Relaxed structures from a DFT study of Ta on Zn's site in ZnS (F-43m)

They can include metastable forms and reference structures, such as a clean host or a free molecule. Learned potentials proposed many of the starting structures, and made any amorphous part.

A periodic cell (S27TaZn26, charge +3), relaxed in r2SCAN with forces of up to 0.14 eV/Å left:
54
Lattice="-8.0852 0 8.0852 0 8.0852 8.0852 -8.0852 8.0852 0" pbc="T T T"
Zn -2.797 2.801 0.117
Zn -5.301 5.308 0.097
Zn -5.387 2.707 2.701
Zn -2.703 5.387 2.705
Zn -2.786 0.112 2.786
Zn -0.111 2.797 2.792
Zn -7.986 5.301 2.791
Zn -5.301 7.993 2.783
S -4.042 4.038 4.043
S -6.739 6.743 4.061
S -9.423 9.425 4.066
Zn -5.295 0.113 5.295
Zn -7.979 2.789 5.301
Zn -0.099 5.306 5.299
Zn -2.788 7.988 5.298
Zn -2.699 2.708 5.385
Zn -10.759 5.42 5.41
Zn -5.381 5.387 5.381
Zn -8.082 8.088 5.423
Zn -5.414 10.765 5.413
S -6.744 4.062 6.744
S -9.429 6.742 6.74
S -4.062 6.744 6.742
S -12.104 9.426 6.746
S -6.741 9.431 6.74
S -9.423 12.108 6.746
Zn -5.293 2.796 7.974
Zn -2.784 5.307 7.986
Zn -8.084 5.431 8.083
Zn -10.747 8.089 8.087
Zn -5.425 8.09 8.082
Zn -8.085 10.753 8.086
Ta -8.075 16.109 8.095
S -9.425 4.064 9.425
S -12.108 6.743 9.431
S -6.74 6.741 9.429
S -14.861 9.407 9.389
S -9.43 9.431 9.43
S -4.065 9.426 9.426
S -6.744 12.11 9.427
S -9.445 14.829 9.438
S -12.126 12.126 9.451
Zn -8.087 8.09 10.745
Zn -5.41 5.419 10.758
Zn -10.758 10.766 10.756
S -9.428 6.746 12.109
S -6.746 9.427 12.107
S -12.127 9.458 12.128
S -14.802 12.126 12.127
S -9.454 12.122 12.132
S -12.125 14.808 12.127
S -12.126 12.126 14.802
S -14.812 14.828 14.814
S -9.379 9.391 14.881

A periodic cell (S27TaZn26, charge +1, atomic moments summing to 1.4 μB), relaxed in r2SCAN:
54
Lattice="-8.0852 0 8.0852 0 8.0852 8.0852 -8.0852 8.0852 0" pbc="T T T"
Zn -2.73 2.739 0.034
Zn -5.346 5.353 0.031
Zn -2.734 0.035 2.733
Zn -5.389 2.7 2.697
Zn -0.032 2.74 2.731
Zn -8.055 5.353 2.739
Zn -2.698 5.393 2.698
Zn -5.349 8.063 2.736
S -4.041 4.037 4.043
S -6.737 6.738 4.047
S -9.429 9.43 4.046
Zn -0.03 5.354 5.347
Zn -5.351 0.035 5.351
Zn -8.052 2.74 5.354
Zn -2.696 2.7 5.389
Zn -10.771 5.406 5.4
Zn -5.387 5.392 5.386
Zn -8.085 8.092 5.397
Zn -2.736 8.062 5.35
Zn -5.4 10.778 5.4
S -6.738 4.049 6.739
S -9.43 6.739 6.74
S -4.046 6.738 6.737
S -12.123 9.429 6.741
S -6.738 9.43 6.74
S -9.43 12.123 6.74
Zn -5.354 2.74 8.052
Zn -8.086 5.407 8.085
Zn -2.738 5.354 8.054
Zn -10.773 8.091 8.085
Zn -5.398 8.092 8.085
Zn -8.085 10.778 8.085
Ta -8.082 16.145 8.089
S -9.431 4.049 9.433
S -12.123 6.738 9.435
S -6.738 6.739 9.432
S -9.431 9.43 9.432
S -4.045 9.43 9.432
S -12.129 12.124 9.443
S -6.738 12.123 9.433
S -14.793 9.464 9.46
S -9.473 14.78 9.473
Zn -5.4 5.406 10.77
Zn -8.086 8.091 10.772
Zn -10.771 10.778 10.77
S -9.432 6.738 12.125
S -6.74 9.429 12.126
S -12.126 9.45 12.129
S -14.811 12.123 12.127
S -9.444 12.123 12.132
S -12.127 14.816 12.128
S -9.457 9.461 14.8
S -12.124 12.123 14.813
S -14.781 14.781 14.784

A periodic cell (S27TaZn26, charge -1, atomic moments summing to 1.3 μB), relaxed in r2SCAN:
54
Lattice="-8.0852 0 8.0852 0 8.0852 8.0852 -8.0852 8.0852 0" pbc="T T T"
Zn -2.796 2.83 0.052
Zn -2.738 5.394 2.663
S -4.061 4.023 4.026
S -6.749 6.744 4.009
S -9.44 9.42 4.035
Zn -8.031 2.83 5.288
Zn -2.702 2.694 5.385
Zn -5.423 5.395 5.351
Zn -8.081 8.082 5.383
Zn -2.066 7.39 6.02
S -6.723 4.044 6.741
S -9.439 6.726 6.734
S -12.137 9.42 6.732
S -6.737 9.423 6.733
S -9.438 12.106 6.733
S -4.137 6.625 6.785
Zn -8.087 5.391 8.084
Zn -10.789 8.082 8.092
Zn -5.394 8.077 8.07
Zn -13.501 10.745 8.11
Zn -8.092 10.774 8.079
Zn -10.811 13.43 8.13
S -9.431 4.044 9.449
S -12.164 6.745 9.424
S -6.735 6.724 9.436
S -14.85 9.359 9.409
S -9.438 9.423 9.434
S -4.052 9.43 9.423
S -6.753 12.136 9.418
S -9.449 14.837 9.384
S -12.144 12.058 9.461
Zn -8.106 13.536 10.724
Zn -8.101 8.077 10.776
Zn -13.428 8.168 10.831
Zn -16.148 10.746 10.757
Zn -5.413 10.781 10.757
Zn -13.481 13.445 10.776
Zn -10.771 16.155 10.762
Zn -10.836 10.702 10.855
S -9.387 6.625 12.033
S -6.747 9.43 12.118
S -14.795 12.059 12.113
S -9.456 12.185 12.052
S -12.147 14.833 12.11
S -12.049 9.329 12.209
Zn -13.402 10.704 13.421
Zn -16.127 13.431 13.445
Zn -10.795 13.481 13.461
Zn -13.494 16.154 13.485
S -9.695 9.832 14.557
S -12.204 12.186 14.802
S -14.873 14.838 14.808
Ta -8.438 8.357 15.818
Zn -13.533 13.536 16.15

A periodic cell (S27TaZn26, charge -1, atomic moments summing to 2.3 μB), relaxed in r2SCAN with forces of up to 0.24 eV/Å left:
54
Lattice="-8.0852 0 8.0852 0 8.0852 8.0852 -8.0852 8.0852 0" pbc="T T T"
Zn -2.767 2.827 0.072
S -4.051 4.038 4.035
S -6.744 6.742 4.017
S -9.44 9.415 4.029
Zn -8.008 2.833 5.315
Zn -2.71 2.678 5.379
Zn -5.397 5.421 5.367
Zn -8.085 8.083 5.378
Zn -8.079 13.427 5.369
Zn -2.409 7.896 5.676
S -6.703 4.073 6.746
S -9.439 6.73 6.732
S -12.143 9.415 6.733
S -6.737 9.419 6.735
S -9.446 12.088 6.726
S -4.079 6.691 6.77
Zn -8.089 5.396 8.082
Zn -10.794 8.082 8.087
Zn -5.394 8.082 8.082
Zn -13.512 10.747 8.112
Zn -8.091 10.774 8.081
Zn -10.802 13.428 8.094
Zn -5.409 13.471 8.093
S -12.156 6.743 9.428
S -6.732 6.727 9.439
S -14.892 9.382 9.367
S -9.437 9.419 9.434
S -4.034 9.422 9.43
S -6.733 12.094 9.438
S -9.426 4.071 9.467
S -12.14 12.066 9.453
S -9.467 14.736 9.453
Zn -16.146 10.749 10.747
Zn -10.805 5.421 10.773
Zn -8.088 8.083 10.776
Zn -13.486 8.162 10.773
Zn -10.822 10.718 10.834
Zn -5.387 10.754 10.783
Zn -13.478 13.44 10.778
Zn -8.077 13.47 10.764
Zn -10.771 16.132 10.771
S -9.401 6.691 12.091
S -6.741 9.423 12.135
S -14.802 12.066 12.118
S -9.454 12.155 12.074
S -12.139 14.807 12.121
S -12.071 9.322 12.185
Zn -13.421 10.717 13.435
Zn -10.785 13.461 13.472
Zn -13.489 16.135 13.487
S -9.611 9.856 14.636
S -12.183 12.154 14.804
S -14.808 14.738 14.79
Ta -8.417 8.122 15.844

A periodic cell (S27TaZn26, charge -3), relaxed in r2SCAN with forces of up to 0.20 eV/Å left:
54
Lattice="-8.0852 0 8.0852 0 8.0852 8.0852 -8.0852 8.0852 0" pbc="T T T"
Zn -2.131 2.11 0.6
S -4.07 4.076 3.995
S -6.776 6.79 3.975
S -9.454 9.465 4.017
Zn -5.448 5.452 5.302
Zn -2.717 2.733 5.355
Zn -8.102 8.114 5.363
Zn -7.445 2.114 5.949
Zn -2.096 7.361 5.972
S -6.683 4.149 6.739
S -9.454 6.756 6.705
S -12.136 9.463 6.705
S -6.742 9.451 6.705
S -9.448 12.137 6.711
S -4.16 6.662 6.758
Zn -5.405 2.73 8.114
Zn -8.108 5.419 8.051
Zn -10.797 8.11 8.062
Zn -5.411 8.11 8.058
Zn -8.096 10.789 8.063
Zn -10.783 13.504 8.12
S -6.746 6.739 9.411
S -12.187 6.784 9.382
S -14.882 9.459 9.357
S -9.452 9.45 9.414
S -6.776 12.175 9.383
S -9.437 14.863 9.398
S -9.417 4.139 9.467
S -4.145 9.396 9.498
S -12.099 12.111 9.467
Zn -8.041 2.728 10.746
Zn -10.847 5.448 10.698
Zn -8.1 8.108 10.746
Zn -13.516 8.226 10.726
Zn -5.439 10.847 10.715
Zn -5.385 5.392 10.773
Zn -8.187 13.501 10.758
Zn -10.789 16.13 10.771
Zn -10.78 10.792 10.912
S -9.396 6.655 11.995
S -6.657 9.396 12.011
S -12.144 9.377 12.095
S -14.773 12.109 12.142
S -9.354 12.124 12.125
S -12.097 14.766 12.147
Zn -13.326 10.79 13.46
Zn -10.77 13.336 13.473
Zn -16.121 13.501 13.46
Zn -13.472 16.131 13.456
S -9.893 9.81 14.322
S -14.844 14.86 14.808
S -12.11 12.115 14.892
Ta -8.588 8.562 15.651
Zn -13.485 13.492 16.054

A periodic cell (S27TaZn26, charge -2, atomic moments summing to 0.6 μB), relaxed in r2SCAN with forces of up to 0.25 eV/Å left:
54
Lattice="-8.0852 0 8.0852 0 8.0852 8.0852 -8.0852 8.0852 0" pbc="T T T"
Zn -2.158 2.079 0.562
S -4.063 4.059 4.023
S -6.747 6.777 3.996
S -9.44 9.441 4.037
Zn -7.954 2.843 5.231
Zn -5.422 5.435 5.335
Zn -2.702 2.719 5.371
Zn -8.083 8.102 5.382
Zn -2.102 7.387 6.01
S -6.714 4.077 6.721
S -9.438 6.736 6.72
S -12.121 9.438 6.721
S -6.728 9.433 6.73
S -9.44 12.128 6.734
S -4.146 6.644 6.794
Zn -5.401 2.69 8.093
Zn -8.105 5.393 8.078
Zn -10.778 8.088 8.087
Zn -5.415 8.085 8.09
Zn -8.081 10.78 8.074
Zn -10.786 13.468 8.151
S -6.748 6.716 9.439
S -12.163 6.758 9.4
S -14.873 9.432 9.358
S -9.43 9.437 9.435
S -6.741 12.147 9.398
S -9.432 14.894 9.364
S -9.412 4.096 9.48
S -4.136 9.365 9.531
S -12.135 12.093 9.467
Zn -10.825 5.419 10.727
Zn -13.482 8.201 10.745
Zn -8.093 13.581 10.668
Zn -8.098 8.083 10.782
Zn -16.121 10.797 10.769
Zn -5.417 10.814 10.752
Zn -13.487 13.458 10.801
Zn -10.779 16.109 10.803
Zn -10.827 10.73 10.862
S -9.389 6.635 12.039
S -9.418 12.228 12.009
S -12.122 9.357 12.133
S -6.705 9.423 12.091
S -14.769 12.079 12.162
S -12.126 14.777 12.167
Zn -13.328 10.77 13.479
Zn -10.813 13.382 13.526
Zn -16.109 13.469 13.47
Zn -13.485 16.145 13.493
S -9.72 9.854 14.26
S -14.84 14.845 14.838
S -12.075 12.069 14.908
Ta -8.523 8.548 15.662
Zn -13.445 13.463 16.073

A periodic cell (S27TaZn26, charge -2, atomic moments summing to 1.8 μB), relaxed in r2SCAN with forces of up to 0.10 eV/Å left:
54
Lattice="-8.0852 0 8.0852 0 8.0852 8.0852 -8.0852 8.0852 0" pbc="T T T"
Zn -2.466 2.539 0.083
S -4.051 4.037 4.017
S -6.744 6.756 3.997
S -9.431 9.435 4.038
Zn -8.01 2.812 5.271
Zn -5.432 5.397 5.344
Zn -2.69 2.709 5.381
Zn -8.07 8.096 5.381
Zn -2.023 7.333 6.058
S -6.725 4.041 6.733
S -9.426 6.736 6.729
S -12.12 9.438 6.73
S -6.723 9.438 6.729
S -9.43 12.107 6.741
S -4.169 6.637 6.771
Zn -8.074 5.402 8.086
Zn -10.779 8.09 8.092
Zn -5.391 8.086 8.076
Zn -13.494 10.758 8.115
Zn -8.078 10.779 8.079
Zn -10.793 13.477 8.104
S -6.724 6.732 9.441
S -12.153 6.755 9.419
S -14.859 9.402 9.403
S -9.431 9.44 9.437
S -4.051 9.413 9.438
S -12.141 12.09 9.447
S -6.733 12.155 9.402
S -9.47 14.816 9.441
S -9.394 4.07 9.456
Zn -10.803 5.407 10.733
Zn -5.391 10.788 10.726
Zn -8.094 13.529 10.725
Zn -8.088 8.091 10.777
Zn -13.458 8.192 10.783
Zn -16.125 10.776 10.769
Zn -13.479 13.452 10.797
Zn -10.775 16.161 10.777
Zn -10.844 10.729 10.851
S -9.379 6.648 12.015
S -9.437 12.187 12.045
S -6.7 9.433 12.097
S -12.124 14.813 12.145
S -12.102 9.361 12.159
S -14.797 12.107 12.165
Zn -13.362 10.76 13.445
Zn -10.791 13.428 13.498
Zn -16.134 13.518 13.509
Zn -13.477 16.15 13.488
S -9.674 9.744 14.34
S -12.082 12.089 14.889
S -14.817 14.868 14.855
Ta -8.515 8.359 15.904
Zn -13.453 13.498 16.1

A periodic cell (S27TaZn26, atomic moments summing to 1.8 μB), relaxed in r2SCAN with forces of up to 0.25 eV/Å left:
54
Lattice="-8.0852 0 8.0852 0 8.0852 8.0852 -8.0852 8.0852 0" pbc="T T T"
Zn -2.761 2.761 0.045
Zn -5.385 5.392 0.029
Zn -5.378 2.684 2.706
Zn -8.056 5.392 2.701
Zn -2.682 5.378 2.699
Zn -10.768 8.073 2.713
Zn -5.383 8.067 2.703
S -4.033 4.031 4.052
S -6.722 6.724 4.064
S -9.421 9.425 4.054
Zn -8.035 2.762 5.323
Zn -2.762 8.013 5.324
Zn -10.771 5.39 5.399
Zn -5.385 5.378 5.403
Zn -13.459 8.073 5.403
Zn -8.075 8.085 5.398
Zn -10.772 10.78 5.398
Zn -5.379 10.775 5.399
S -9.424 6.729 6.747
S -12.116 9.425 6.749
S -6.726 9.425 6.748
S -9.423 12.119 6.747
S -6.728 4.028 6.755
S -4.04 6.713 6.752
Zn -8.08 5.392 8.091
Zn -10.773 8.085 8.095
Zn -5.384 8.085 8.089
Zn -13.458 10.778 8.108
Zn -8.076 10.782 8.094
Zn -10.77 13.466 8.107
S -9.416 4.027 9.441
S -12.107 6.724 9.448
S -6.729 6.729 9.44
S -9.423 9.425 9.444
S -4.033 9.415 9.446
S -6.722 12.106 9.449
S -14.799 9.417 9.459
S -12.118 12.118 9.451
S -9.416 14.802 9.458
Zn -8.081 8.084 10.784
Zn -16.148 10.78 10.799
Zn -10.772 10.777 10.791
Zn -13.468 13.477 10.787
S -9.419 6.714 12.13
S -12.147 9.434 12.108
S -6.724 9.414 12.136
S -14.802 12.118 12.138
S -9.433 12.153 12.104
S -12.119 14.815 12.138
Zn -16.15 13.466 13.484
S -9.648 9.623 14.603
S -12.152 12.154 14.823
S -14.8 14.802 14.84
Ta -8.268 8.261 15.989

A periodic cell (S27TaZn26, charge +2, atomic moments summing to 0.7 μB), relaxed in r2SCAN with forces of up to 0.12 eV/Å left:
54
Lattice="-8.0852 0 8.0852 0 8.0852 8.0852 -8.0852 8.0852 0" pbc="T T T"
Zn -2.748 2.755 0.073
Zn -5.315 5.325 0.069
Zn -5.391 2.704 2.706
Zn -2.696 5.392 2.708
Zn -2.758 0.072 2.758
Zn -0.068 2.767 2.76
Zn -8.028 5.338 2.752
Zn -5.328 8.03 2.754
S -4.042 4.041 4.043
S -6.744 6.745 4.046
S -9.42 9.426 4.05
Zn -5.327 0.071 5.327
Zn -8.018 2.765 5.327
Zn -0.058 5.339 5.333
Zn -2.758 8.028 5.331
Zn -2.694 2.704 5.38
Zn -10.767 5.411 5.408
Zn -5.388 5.391 5.377
Zn -8.084 8.09 5.411
Zn -5.403 10.772 5.412
S -6.743 4.058 6.736
S -9.43 6.741 6.74
S -4.06 6.741 6.734
S -12.112 9.431 6.737
S -6.74 9.431 6.741
S -9.426 12.116 6.738
Zn -5.337 2.756 8.014
Zn -2.767 5.327 8.016
Zn -8.085 5.418 8.085
Zn -10.761 8.091 8.084
Zn -5.41 8.091 8.085
Zn -8.085 10.767 8.085
Ta -8.077 16.12 8.092
S -9.426 4.059 9.435
S -12.109 6.741 9.438
S -6.739 6.74 9.431
S -14.821 9.437 9.404
S -9.43 9.431 9.429
S -4.058 9.431 9.435
S -12.135 12.12 9.442
S -6.742 12.116 9.433
S -9.487 14.807 9.423
Zn -5.404 5.41 10.762
Zn -8.087 8.091 10.757
Zn -10.767 10.772 10.757
S -9.424 6.746 12.125
S -6.748 9.426 12.122
S -12.126 9.457 12.128
S -14.803 12.127 12.132
S -9.453 12.126 12.125
S -12.127 14.809 12.128
S -12.117 12.118 14.813
S -14.768 14.803 14.835
S -9.429 9.426 14.862

A periodic cell (S27TaZn26, charge -1, atomic moments summing to 1.3 μB), relaxed in r2SCAN:
54
Lattice="-8.0852 0 8.0852 0 8.0852 8.0852 -8.0852 8.0852 0" pbc="T T T"
Zn -2.779 2.809 0.032
Zn -2.777 0.057 2.769
Zn -8.077 5.365 2.758
S -4.075 4.048 4.021
S -6.74 6.756 4.02
S -9.449 9.452 4.046
Zn -8.059 2.808 5.327
Zn -2.747 2.7 5.382
Zn -5.423 5.412 5.379
Zn -8.09 8.093 5.378
Zn -2.149 7.648 5.857
S -9.386 12.052 6.647
S -6.739 4.048 6.738
S -9.454 6.736 6.719
S -4.181 6.709 6.741
S -12.173 9.429 6.725
S -6.746 9.442 6.715
Zn -2.098 5.934 7.563
Ta -0.245 7.957 7.911
Zn -8.091 5.407 8.07
Zn -10.799 8.105 8.066
Zn -5.425 8.084 8.056
Zn -13.465 10.825 8.14
Zn -8.102 10.771 8.067
S -12.064 12.146 9.345
S -9.442 4.058 9.438
S -12.163 6.746 9.403
S -6.746 6.736 9.427
S -14.866 9.361 9.368
S -9.457 9.44 9.414
S -4.071 9.443 9.418
S -6.767 12.144 9.412
S -9.512 14.795 9.645
Zn -8.084 2.658 10.727
Zn -8.106 8.099 10.732
Zn -13.42 13.409 10.665
Zn -10.82 5.413 10.753
Zn -13.438 8.159 10.811
Zn -10.933 10.759 10.759
Zn -5.42 10.798 10.757
S -9.372 6.665 12.027
S -14.747 12.029 12.026
S -6.768 9.444 12.109
S -9.486 12.117 12.092
S -12.184 14.817 12.118
S -12.022 9.315 12.175
Zn -16.126 13.34 13.32
Zn -5.407 8.1 13.449
Zn -13.407 10.675 13.382
Zn -10.8 13.486 13.449
S -14.835 14.739 14.705
S -9.488 9.698 14.777
S -12.183 12.139 14.78
Zn -13.488 13.488 16.144

A periodic cell (S27TaZn26, charge -1, atomic moments summing to 1.3 μB), relaxed in r2SCAN with forces of up to 0.33 eV/Å left:
54
Lattice="-8.0852 0 8.0852 0 8.0852 8.0852 -8.0852 8.0852 0" pbc="T T T"
Zn -6.058 6.105 0.659
Zn -5.652 7.857 2.393
Zn -2.678 0.04 2.716
Zn -5.318 2.731 2.673
Zn -8.092 5.296 2.817
S -3.991 4.076 4.038
S -9.382 9.465 4.048
S -6.761 6.708 4.117
Zn -5.3 0.06 5.298
Zn -2.648 2.74 5.386
Zn -5.344 5.429 5.391
Zn -8.049 8.113 5.421
S -6.714 4.063 6.703
S -9.403 6.736 6.707
S -3.996 6.763 6.74
S -12.074 9.465 6.725
S -6.699 9.461 6.736
S -9.384 12.17 6.73
Zn -5.273 2.834 8.017
Zn -8.071 5.408 8.073
Zn -2.644 5.443 8.087
Zn -10.713 8.102 8.065
Zn -5.362 8.121 8.082
Zn -8.033 10.823 8.078
Ta -15.896 8.036 8.266
S -9.411 4.033 9.393
S -11.947 6.716 9.38
S -6.702 6.741 9.419
S -3.992 9.443 9.422
S -9.396 9.466 9.41
S -12.05 12.178 9.44
S -14.702 9.737 9.504
S -6.741 12.102 9.493
S -9.411 14.776 9.549
Zn -10.722 5.402 10.742
Zn -8.098 2.836 10.84
Zn -8.059 8.112 10.751
Zn -10.823 10.706 10.805
Zn -13.44 13.507 10.786
S -12.211 9.324 12.03
S -9.403 6.757 12.097
S -6.692 9.462 12.081
S -14.761 12.157 12.149
S -12.055 14.824 12.121
S -9.485 12.048 12.176
Zn -8.061 5.42 13.417
Zn -10.795 8.132 13.397
Zn -13.344 10.773 13.456
Zn -8.061 10.756 13.464
Zn -10.815 13.403 13.553
S -14.705 14.817 14.621
S -9.385 9.377 14.817
S -12.165 12.125 14.851
Zn -10.789 10.81 16.071

A periodic cell (S27TaZn26, charge -1, atomic moments summing to 2.3 μB), relaxed in r2SCAN with forces of up to 0.23 eV/Å left:
54
Lattice="-8.0852 0 8.0852 0 8.0852 8.0852 -8.0852 8.0852 0" pbc="T T T"
S -4.038 4.043 4.022
S -6.731 6.75 3.996
S -9.423 9.423 4.01
Zn -7.994 2.834 5.292
Zn -5.39 5.427 5.349
Zn -2.693 2.683 5.359
Zn -8.077 8.083 5.36
Zn -2.438 7.922 5.63
S -6.696 4.078 6.728
S -9.429 6.732 6.718
S -12.131 9.429 6.719
S -6.728 9.42 6.717
S -9.435 12.099 6.708
S -4.073 6.695 6.754
Zn -10.837 2.827 8.135
Zn -8.081 5.399 8.07
Zn -10.781 8.091 8.069
Zn -5.386 8.087 8.07
Zn -13.504 10.757 8.101
Zn -8.082 10.778 8.06
Zn -10.784 13.441 8.076
Zn -5.4 13.479 8.081
S -14.885 9.385 9.344
S -12.137 6.747 9.41
S -6.724 6.734 9.424
S -9.427 9.429 9.418
S -4.019 9.426 9.413
S -12.126 12.077 9.433
S -6.721 12.094 9.42
S -9.453 14.747 9.437
S -9.417 4.073 9.451
Zn -13.478 8.164 10.74
Zn -16.125 10.755 10.73
Zn -8.064 13.476 10.742
Zn -10.792 5.422 10.761
Zn -8.082 8.086 10.761
Zn -10.81 10.734 10.815
Zn -5.369 10.758 10.766
Zn -13.462 13.451 10.759
Zn -10.758 16.14 10.757
S -9.394 6.697 12.079
S -6.723 9.424 12.115
S -14.788 12.08 12.1
S -9.44 12.164 12.055
S -12.126 14.815 12.103
S -12.07 9.335 12.16
Zn -13.417 10.73 13.424
Zn -16.15 13.443 13.445
Zn -10.776 13.466 13.455
Zn -13.47 16.142 13.473
S -9.604 9.857 14.607
S -12.172 12.163 14.792
S -14.793 14.751 14.778
Ta -8.416 8.129 15.817

A periodic cell (S27TaZn26, charge -2, atomic moments summing to 0.7 μB), relaxed in r2SCAN with forces of up to 0.22 eV/Å left:
54
Lattice="-8.0852 0 8.0852 0 8.0852 8.0852 -8.0852 8.0852 0" pbc="T T T"
Zn -7.443 6.208 2.023
Zn -0.688 1.987 2.161
Zn -5.511 7.856 2.615
Zn -5.437 2.73 2.734
Zn -2.676 5.381 2.752
S -4.064 4.044 4.095
S -6.779 6.693 4.237
S -9.595 9.325 4.179
Zn -5.456 10.74 5.302
Zn -2.676 8.108 5.443
Zn -10.81 10.789 5.446
Zn -5.398 5.384 5.473
Zn -8.144 8.062 5.47
S -6.747 4.003 6.769
S -9.464 6.664 6.789
S -4.043 6.731 6.781
S -12.119 9.375 6.752
S -6.773 9.415 6.782
S -9.445 12.118 6.77
Zn -5.219 2.804 8.001
Zn -8.095 5.344 8.135
Zn -10.752 8.06 8.131
Zn -5.417 8.071 8.117
Zn -2.716 10.731 8.061
Zn -8.099 10.794 8.132
Zn -10.74 13.499 8.123
Ta -15.756 8.399 8.597
S -9.515 4.046 9.44
S -12.064 6.646 9.416
S -6.735 12.147 9.439
S -9.574 14.913 9.433
S -6.75 6.696 9.473
S -9.439 9.422 9.474
S -4.101 9.429 9.485
S -12.049 12.166 9.479
S -14.389 9.834 9.724
Zn -8.098 8.067 10.811
Zn -10.796 10.761 10.907
Zn -13.556 13.356 10.854
Zn -10.926 16.077 10.864
S -12.156 9.314 12.141
S -14.935 12.037 12.115
S -9.418 12.116 12.114
S -9.425 6.716 12.181
S -6.761 9.425 12.163
S -12.221 14.721 12.206
Zn -8.19 10.784 13.483
Zn -16.113 13.423 13.478
Zn -10.758 13.366 13.459
Zn -13.543 16.124 13.509
S -12.155 12.031 14.776
S -9.37 9.366 14.911
S -14.865 14.8 14.877
Zn -13.446 13.415 16.113

A periodic cell (S27TaZn26, charge -2, atomic moments summing to 1.8 μB), relaxed in r2SCAN:
54
Lattice="-8.0852 0 8.0852 0 8.0852 8.0852 -8.0852 8.0852 0" pbc="T T T"
Ta -7.786 8.121 0.372
Zn -7.526 6.03 2.06
Zn -5.799 7.718 2.289
Zn -5.433 2.688 2.749
Zn -0.103 2.773 2.8
Zn -2.696 5.391 2.757
S -4.062 4.025 4.094
S -9.472 9.391 4.081
S -6.782 6.68 4.24
Zn -5.344 10.675 5.348
Zn -8.105 8.058 5.449
Zn -10.81 10.743 5.424
Zn -8.094 13.464 5.441
Zn -5.415 5.386 5.463
S -6.787 4.013 6.748
S -9.471 6.699 6.766
S -4.045 6.727 6.765
S -12.157 9.399 6.773
S -6.757 9.42 6.775
S -9.462 12.095 6.765
Zn -5.374 2.773 8.056
Zn -8.108 5.37 8.107
Zn -10.769 8.078 8.119
Zn -5.407 8.064 8.107
Zn -2.682 10.711 8.082
Zn -8.107 10.766 8.124
Zn -10.836 13.434 8.103
S -12.04 6.649 9.403
S -6.699 12.062 9.411
S -9.624 14.804 9.422
S -9.483 4.031 9.461
S -6.755 6.703 9.473
S -9.449 9.418 9.475
S -4.084 9.424 9.474
S -12.113 12.1 9.481
S -14.655 9.804 9.677
Zn -8.109 8.071 10.819
Zn -13.484 13.432 10.816
Zn -10.853 16.132 10.817
Zn -10.812 10.749 10.932
S -12.183 9.301 12.087
S -9.398 12.126 12.081
S -9.442 6.722 12.195
S -6.768 9.408 12.18
S -14.832 12.115 12.21
S -12.159 14.792 12.189
Zn -10.731 13.376 13.431
Zn -10.799 8.162 13.515
Zn -8.223 10.78 13.486
Zn -13.533 16.124 13.521
S -12.094 12.037 14.795
S -9.38 9.356 14.915
S -14.82 14.74 14.851
Zn -13.413 13.401 16.136

A periodic cell (S27TaZn26, charge -1, atomic moments summing to 1.3 μB), relaxed in r2SCAN with forces of up to 0.10 eV/Å left:
54
Lattice="-8.0852 0 8.0852 0 8.0852 8.0852 -8.0852 8.0852 0" pbc="T T T"
Ta -7.897 8.012 0.287
Zn -7.422 6.081 2.024
Zn -5.669 7.833 2.466
Zn -5.432 2.693 2.749
Zn -2.701 5.38 2.742
Zn -0.08 2.789 2.813
S -4.059 4.023 4.09
S -9.464 9.418 4.09
S -6.788 6.678 4.224
Zn -5.425 5.359 5.45
Zn -8.123 8.058 5.45
Zn -2.768 8.091 5.383
Zn -5.367 10.665 5.366
Zn -10.797 10.779 5.439
Zn -8.088 13.484 5.444
S -6.789 3.996 6.756
S -9.478 6.695 6.765
S -4.067 6.713 6.768
S -12.144 9.417 6.78
S -6.771 9.416 6.776
S -9.449 12.13 6.787
Zn -5.345 2.792 8.068
Zn -8.114 5.369 8.102
Zn -2.748 5.381 8.121
Zn -10.767 8.076 8.121
Zn -5.422 8.065 8.108
Zn -2.698 10.707 8.093
Zn -8.105 10.778 8.135
S -12.061 6.664 9.414
S -6.69 12.071 9.415
S -9.477 4.016 9.455
S -6.765 6.7 9.466
S -9.45 9.42 9.473
S -4.095 9.426 9.466
S -12.119 12.11 9.493
S -9.627 14.797 9.532
S -14.752 9.693 9.564
Zn -8.109 8.074 10.808
Zn -13.49 13.459 10.813
Zn -2.799 8.101 10.852
Zn -10.804 10.743 10.918
S -12.226 9.287 12.054
S -9.408 12.1 12.093
S -9.44 6.714 12.18
S -6.767 9.407 12.174
S -14.822 12.124 12.211
S -12.154 14.793 12.191
Zn -10.724 13.374 13.428
Zn -8.2 10.775 13.473
Zn -13.488 16.163 13.488
S -12.083 12.016 14.781
S -9.429 9.319 14.877
S -14.742 14.754 14.855
Zn -13.369 13.363 16.152

A periodic cell (S27TaZn26, charge -3), relaxed in r2SCAN with forces of up to 0.22 eV/Å left:
54
Lattice="-8.0852 0 8.0852 0 8.0852 8.0852 -8.0852 8.0852 0" pbc="T T T"
Zn -2.135 2.095 0.623
S -4.09 4.072 4.001
S -6.796 6.751 3.987
S -9.484 9.455 4.049
Zn -5.49 5.405 5.329
Zn -2.741 2.749 5.379
Zn -8.112 8.098 5.367
Zn -2.629 7.856 5.473
Zn -7.395 2.013 5.982
S -9.46 6.734 6.714
S -4.235 6.683 6.735
S -12.157 9.449 6.707
S -6.77 9.443 6.726
S -9.422 12.153 6.668
S -6.7 4.072 6.756
Zn -2.003 6.21 7.383
Zn -8.107 5.388 8.049
Zn -10.802 8.108 8.056
Zn -5.448 8.086 8.083
Zn -8.121 10.814 8.063
Zn -13.438 10.843 8.202
S -14.904 9.434 9.337
S -6.754 6.694 9.424
S -12.191 6.758 9.375
S -9.455 9.443 9.409
S -12.044 12.148 9.413
S -6.783 12.164 9.396
S -9.415 4.118 9.489
S -4.152 9.379 9.505
S -9.4 14.937 9.509
Zn -10.847 5.432 10.709
Zn -8.102 8.087 10.72
Zn -13.567 8.152 10.705
Zn -5.446 10.833 10.725
Zn -13.412 13.404 10.72
Zn -16.142 10.761 10.763
Zn -10.823 10.842 10.844
Zn -8.216 13.461 10.761
Zn -10.844 16.114 10.828
S -9.411 6.677 12.009
S -6.659 9.365 12.011
S -12.151 9.331 12.09
S -14.752 12.065 12.104
S -9.371 12.086 12.129
S -12.122 14.73 12.168
Zn -16.098 13.448 13.388
Zn -13.364 10.768 13.494
Zn -10.769 13.318 13.47
Zn -13.471 16.095 13.463
S -9.872 9.857 14.334
S -14.878 14.834 14.791
S -12.125 12.098 14.894
Ta -8.646 8.499 15.652
Zn -13.513 13.474 16.049
